Computed values

Measurements on GeS8V4 (F-43m) find a bulk modulus of 105 GPa (give or take 4, at room temperature, by x-ray diffraction under pressure, on a powder). cubic GeS₈V₄ in No. 216 was studied in r2SCAN, where its gap slope with pressure equals -17.4 meV/GPa, its calculated gap slope with log volume equals 1.10 eV, its calculated least direct gap slope with log volume equals 1.01 eV, its log moment slope with log volume equals 1.29 and its hydrostatic bulk modulus equals 63.6 GPa.

Within r²SCAN+U, Mn3Fe3Te2O16 in P1 is found to have an electron density of states mass of 2.5 m_e, an effective density of conduction states at 300 K of 1e+20 per cm³, a distance to the next conduction band of its spin of 0.64 eV, a distance to the conduction bottom of the other spin of 0.03 eV, a hole mass of 4.6 m_e and a hole density of states mass of 6.7 m_e.

Within r²SCAN+rVV10, monoclinic Cs₂Li₂PaTe₄ in No. 12 is found to have a bulk over shear modulus of 1.74, a longitudinal sound speed of 2.88 km/s, a transverse sound speed of 1.64 km/s, a mean sound speed of 1.82 km/s, a Debye temperature of 165 K and a minimum lattice thermal conductivity of 0.32 W/(m K).

Hf4InC2Bi in P-6m2 was studied in r2SCAN, where its band centre from the Fermi level (filled shells, C 2p) equals -3.93 eV, its electrons per atom (filled shells, Bi 6s) equals 1.7, its band centre from the Fermi level (filled shells, Bi 6s) equals -11.93 eV, its electrons per atom (filled shells, Bi 6p) equals 3.4 and its band centre from the Fermi level (filled shells, Bi 6p) equals -3.94 eV.